First-principles data

Compound & Symmetry & Case & Method & Remark & Result & experiment \\
\hline
monoclinic W$_4$K$_2$O$_{13}$ & C2 & - & r²SCAN & - & static dielectric constant ε$_0$ 12.5 & - \\
orthorhombic In$_2$Hg$_2$Li & Immm & - & r²SCAN & - & solar absorption efficiency of a flat surface 18 %; plasmonic quality factor −ε$_1$/ε$_2$ at 300 nm 2.87; reflectance at 300 nm 81 %; visible light transmittance of a film 10 nm thick 15 %; reflectance contrast between polarisations at 300 nm 8 points; intermediate principal plasma energy normalized to the largest 0.96 & - \\
monoclinic GeSi$_2$O$_6$ & P2$_1$ & - & r²SCAN & - & formation energy from the elements -2.59 eV atom⁻¹ & - \\
tetragonal Rh$_2$KP$_2$ & I4/mmm & element: Rh & r²SCAN & - & mean Rh 3d5/2 core-level shift due to screening 0.38 eV & - \\
orthorhombic HgNa$_2$S$_2$ & Pnnm & - & r2SCAN+rVV10 & - & volume 24.5 Å³/atom & - \\
Cs2W3O9(TeO3) & P63 & - & HSE06 & - & theoretical minimum direct band gap 4.09 eV; theoretical E$_g$^SOC 3.86 eV & - \\
orthorhombic AuLiNa & Fmmm & - & r²SCAN & - & electron-phonon resistivity at 300 K 6.3 μΩ cm & - \\
cinnabar-type HgSe & P3$_1$21 & - & r2SCAN+rVV10 & - & static dielectric constant ε$_0$ 23.1 & HgSe (F-43m): static permittivity 25.6 \\
tetragonal YLa$_3$Sb$_2$ & P-4m2 & - & r²SCAN & - & density 6.34 g cm⁻³; cohesive energy of the solid 4.51 eV atom⁻¹; DOS at the Fermi level 0.964 per eV per atom & - \\
rhombohedral AlAuS$_2$ & R-3m & - & r2SCAN+D4 & - & formation energy from the elements -0.86 eV atom⁻¹ & - \\
rhombohedral Tl$_4$BSe$_3$Br & R3m & - & r²SCAN & - & density 6.75 g cm⁻³; formation energy with respect to competing phases 37 meV atom⁻¹; cohesive energy of the solid 3.10 eV atom⁻¹ & - \\
Cs2RbFeF6 & Fm-3m & - & a symmetry test for polarity (on r2SCAN+U's structure) & - & theoretical polarization switching field 0.0 MV/cm & - \\
tetragonal YSbTe & I4/mmm & - & GGA-PBEsol & - & electrical resistivity of a square nanowire 8 nm wide at 300 K 51.4 μΩ cm & - \\
orthorhombic Ga$_2$CaBr$_5$Cl & P2$_1$2$_1$2$_1$ & - & r²SCAN & - & density 3.61 g cm⁻³; formation energy with respect to competing phases 14 meV atom⁻¹; cohesive energy of the solid 3.16 eV atom⁻¹ & - \\
CoCuSi4 & R-3m & - & linear response in PBEsol & - & electron-phonon coupling constant 0.42 & - \\
Li5OBr3 & P4/mmm & - & r²SCAN & without LO-TO splitting & top zone-centre optical mode 541 1/cm & - \\
CdPt3O6 & Cmmm & - & r²SCAN & - & volume 11.7 Å³/atom & - \\
rhombohedral Lu$_2$CCl$_2$ & R-3m & - & derived from G₀W₀@r2SCAN & - & theoretical G0W0 bandgap mismatch relative to a target of 2.3 eV 0.35 eV & - \\
OsSe2 & Pnnm & - & r²SCAN & - & theoretical E$_g$ 0.48 eV & - \\
monoclinic SeSBr$_2$ & Cc & - & r2SCAN+rVV10 & - & largest principal effective mass of holes 14.19 m0; energy separation between the highest and second-highest valence bands at the VBM k-point 0.39 eV; minimum energy separation to the next conduction band for states near the CBM 0.00 eV; closest approach in energy of the top valence band to the next lower band around the VBM 0.15 eV; mean effective mass m* of the heavier charge carrier 2.31 m0; heavier-to-lighter carrier mean effective mass ratio 2.06 & - \\
BaSr2Au & R-3m & - & anisotropic Eliashberg theory in PBEsol & - & superconducting transition temperature from anisotropic Eliashberg theory 0.0 K & - \\
orthorhombic ordered K$_2$Mg$_{0.5}$Zn$_{0.5}$O$_2$ & I222 & temperature: 300 & Boltzmann equation in r2SCAN & - & r2SCAN BTE mode-averaged phonon linewidth normalized by frequency at 300 K 5.0 %; relative coherence contribution to the lattice thermal conductivity at 300 K (BTE, r2SCAN) 24 % & - \\
tetragonal PbZrP$_2$O$_8$ & I-4m2 & - & HSE06 & - & theoretical minimum direct band gap 2.92 eV & - \\
rhombohedral TaDyPb$_2$O$_6$ & R3 & - & r²SCAN & - & volume 14.7 Å³/atom & - \\